{"formula": "NaNO₂", "sg": "Imm2", "measured": "volume = 13.92 Å³/atom (diffraction)", "xc": "MACE-MPA-0 (machine-learned potential)", "volume [Å³/atom]": 14}
{"formula": "Sr₃PtO₄ (strontium platinum oxide)", "sg": "I4/mmm", "xc": "PBEsol", "remark": "without LO-TO splitting", "highest zone-center phonon [cm-1]": 685}
{"formula": "AgZnSH", "sg": "R3̄m", "xc": "PBEsol", "elastic constant C13 [GPa]": 49.93, "elastic constant C33 [GPa]": 83.93, "elastic constant C44 [GPa]": 6.84, "Poisson's ratio (Hill average)": 0.439, "longitudinal speed of sound in a polycrystal [km/s]": 3.640, "transverse speed of sound in a polycrystal [km/s]": 1.205}
{"formula": "ordered Ba₀.₈Sr₀.₂O", "sg": "I4/m", "xc": "r2SCAN", "lattice constant a [Å]": 8.649, "lattice constant c [Å]": 5.472, "density [g/cm³]": 5.817, "mean distance to the nearest neighbour [Å]": 2.664}
{"formula": "TiSn₂SSe₅", "sg": "P3m1", "xc": "r2SCAN+rVV10", "formation energy [eV/atom]": -0.7}
{"formula": "Al₂O₃ (aluminum oxide)", "sg": "P6₃/mmc", "measured": "Al2O3 (phase not stated): formation enthalpy = -1669.8 kJ/mol (298 K)", "xc": "r2SCAN", "formation energy [eV/atom]": -3.2}
{"formula": "Sr₂BiInS₅ (strontium bismuth indium sulfide)", "sg": "Cmc2₁", "xc": "SG4", "electron effective mass [m_e]": 0.28}
{"formula": "ZrVCo", "sg": "Imma", "xc": "HSE06", "remark": "doubtful: it relaxed to a cell whose proportions differ from the given one's by over 8%", "density of states within about 0.4 eV of the Fermi level [states/eV per atom]": 0.597, "shear modulus (Hill average) [GPa]": 65.28, "Young's modulus (Hill average) [GPa]": 174.5, "highest zone-centre vibration of the computed cell [cm⁻¹]": 305.9, "energy of mixing from V2Co and Zr2Co in the I4/mcm structure [meV/atom]": -72.04, "Poisson's ratio (Hill average)": 0.336}
{"formula": "wurtzite ZnTe", "case": "uniaxial [0001] strain of +4.5%, laterally clamped", "measured": "ZnTe (P63mc): band gap = 2.3 eV (nanostructure, micro-photoluminescence of single nanowires at room temperature)", "xc": "HSE06", "calculated smallest direct gap [eV]": 1.884}
{"formula": "Hg₂Zn₃S₂Te₃", "sg": "R3m", "case": "+3% shear, axes [11̄00] and [112̄0]", "xc": "r2SCAN", "energy relative to the unstrained cell [meV/atom]": 1.544, "shear stress [GPa]": 0.619}
{"formula": "BeCdSn2As4", "sg": "I-4", "xc": "r2SCAN", "formation energy [eV/atom]": -0.2}
{"formula": "Fe-Cu-Pt compound Fe₂CuPt", "sg": "P4/mmm", "xc": "PBEsol", "density of states within about 0.4 eV of the Fermi level [states/eV per atom]": 0.707, "spin polarisation near the Fermi level [%]": -42.27, "highest zone-centre vibration of the computed cell [cm⁻¹]": 272.6, "largest spin moment on one atom [μB]": 2.819}
{"formula": "MoPt3", "sg": "P4/mmm", "xc": "r2SCAN", "density of states within about 0.2 eV of the Fermi level [states/eV per atom]": 0.685, "mean Fermi velocity [10⁵ m/s]": 6.048, "shear modulus (Hill average) [GPa]": 109.4, "Young's modulus (Hill average) [GPa]": 290.0, "elastic constant C11 [GPa]": 498.0, "elastic constant C12 [GPa]": 130.5}
{"formula": "TiOsTe (titanium osmium telluride)", "sg": "F4̄3m", "xc": "r2SCAN", "calculated smallest direct gap [eV]": 0.868}
{"formula": "CsGeTeS₂", "sg": "P1", "case": "using the CsSnTeS₂ cell parameters", "xc": "PBEsol", "calculated smallest direct gap [eV]": 1.210}
{"formula": "ScAlO₃ (scandium aluminum oxide)", "sg": "R32", "xc": "HSE06+BSE", "binding energy of the lowest direct exciton [eV]": 0.970, "energy of the lowest bright exciton [eV]": 5.482, "refractive index at 589 nm with excitons": 2.030}